According to MACE-MPA-0 (machine-learned potential), As2 In4 N1 P1 [P-4m2] has an incompressibility of 69 GPa. According to MS-PBEl, In2AlSe4 [I-42m] has a DOS within ~0.4 eV of E<sub>F</sub> of 0.303 states/eV per atom. According to HSE06, ordered FeCoPd<sub>2</sub>As<sub>1.5</sub>P<sub>0.5</sub> [Fmm2] (+2.4% shear strain between [010] and [001]) has a calculated E<sub>g</sub> of 0.00 eV. At the r2SCAN level, Ag1 Cu1 O4 Sb2 [Pmn2<sub>1</sub>] (remark: doubtful: the gap is so narrow that the bands may be inverted) shows a hole eff. mass (directional harmonic avg.) of 3.451 m₀. At the r2SCAN level, Ga1 Ni9 Sc2 [P4/mmm] (-1.2% biaxial strain in the (001) plane) (remark: doubtful) shows an energy relative to the unstrained structure of 2.290 meV atom⁻¹ and an average in-plane stress (σ<sub>xx</sub> + σ<sub>yy</sub>)/2 (tensile > 0) of -2.522 GPa. According to r²SCAN+rVV10, ZrHfSnS6 [P3m1] (on the lattice of ZrHfSnSe6) has a modulus of rigidity (Hill average) of 15.74 GPa, a modulus of elasticity (Hill average) of 35.30 GPa, a single-crystal elastic constant C11 of 105.3 GPa, a single-crystal elastic constant C12 of 16.34 GPa and a single-crystal elastic constant C13 of -1.77 GPa. At the PET-OMAD-S (machine-learned potential) level, Ge1 Mg1 Te2 [P4/mmm] shows a formation energy of -0.47 eV atom⁻¹. According to r2SCAN, PbNbF6 [Fm-3m] has a mean atomic volume of 21.8 Å³ per atom. According to WC, cubic antiperovskite Ca3GeO [Pm-3m] (at 4 GPa) has a mean atomic volume of 19.3 Å³ per atom. Experimentally, Ca3GeO (Pm-3m) at ambient pressure has a volume of 21.14 Å³/atom (diffraction). According to PBEsol, ordered Rb<sub>0.5</sub>Na<sub>0.5</sub>CuH<sub>2</sub> [F-43m] has a mean atomic volume of 13.3 Å³ per atom. At the PET-OMAD-S (machine-learned potential) level, ordered Ga<sub>0.5</sub>In<sub>0.5</sub>P<sub>0.75</sub>As<sub>0.25</sub> [Cc] shows an E − E(Cmm2 ordering) of 5.972 meV atom⁻¹. According to PBEsol, Cd1 Pb4 S4 Te1 [I4/m] (remark: doubtful) has a hole eff. mass (directional harmonic avg.) of 0.386 m₀. At the PBEsol level, Lu2 N1 O1 [R-3m] shows a DOS within ~0.2 eV of E<sub>F</sub> of 0.225 states/eV per atom and an average Fermi velocity of 8.502 10⁵ m/s. At the HSE06 level, In1 O6 V2 [C2/m] shows a calculated E<sub>g</sub> of 0.00 eV. At the PBEsol level, As1 Au5 S4 [P-1] shows a formation energy of 0.04 eV atom⁻¹. At the r2SCAN level, ScAlN2 [C2/m] (on the lattice of InAlN2) shows an electron effective mass of 0.42 m₀. According to rev-vdW-DF2, Pt2 Se4 Te2 W1 [Cm] has an average distance from the W site to its 8 nearest neighbors of 2.724 angstrom. According to r²SCAN+D3(BJ), C<sub>2</sub>H<sub>8</sub>INOGe [P-1] (at 4.5 GPa) has a calculated direct band gap of 3.660 eV. According to r2SCAN, C1 N2 Zr3 [P-3m1] has a formation energy of -1.59 eV atom⁻¹. According to r2SCAN, Hg1 Se1 Si1 [P2<sub>1</sub>/m] (remark: doubtful) has a refractive index n (λ = 589 nm) of 3.123 and an optical extinction coefficient at a wavelength of 589 nm of 4.071. According to r2SCAN, Au1 Pt3 Zn4 [P4/mmm] has an a-axis lattice constant of 2.872 angstrom, a unit cell dimension c of 14.15 angstrom, a crystal density of 14.86 g/cm^3 and an average nearest-neighbor distance of 2.669 angstrom. According to PBEsol, Ca1 Cu2 Hf1 S4 [I222] (at 3 GPa) has a mean atomic volume of 18.5 Å³ per atom. According to HSE06, FrAgSnCl2F4 [C2] has a shortest Cl–neighbor distance in the first coordination shell of 2.444 angstrom and a longest Cl bond length in the first coordination shell of 2.637 angstrom. According to MACE-MPA-0 (machine-learned potential), Co4 Ge1 Ir2 Pt1 Si4 [I4mm] has a mean atomic volume of 12.1 Å³ per atom.